Calculated properties

Q: What does r2SCAN give for Co1 Nb6 Rh1 (#200)?
A: The volume is 17 Å³ per atom.

Task: estimate the MACE-MPA-0 (machine-learned potential) result for Ce1 Cu1 O1 S1 (#129).
Answer: volume 16 Å³ per atom
As measured, it has a volume of 16.06 Å³/atom (diffraction).

Task: estimate the PBEsol result for Cs1 F6 La1 Pb1 (#150).
Answer: volume 17 Å³ per atom

Q: What does PBEsol give for AuSn4Sb (C2/c)?
A: The volume is 26 Å³ per atom.

Q: What does B1WC give for NaAgAl2Se4 (I-4)?
A: The volume is 25 Å³ per atom.

Q: What does r2SCAN give for Ba2 Bi2 Ge1 (#12)?
A: The volume is 38 Å³ per atom.

Task: estimate the PBEsol result for Ag1 Cd1 P1 S4 (#5).
Answer: volume 23 Å³ per atom

Task: estimate the EAM (force field) result for Al1 Co2 Fe2 (#166).
Answer: volume 12 Å³ per atom